Computed values

crystal	space group	case	theory	result	lab value
monoclinic FeNbO4	P2/c	element: Li	r²SCAN+U	mean voltage of filling it with Li 2.06 V; capacity on filling it with Li 122 mAh/g	-
Te3Cl2	P2_1/c, monoclinic	-	HSE06	calculated band gap 1.40 eV	band gap = 1.52 eV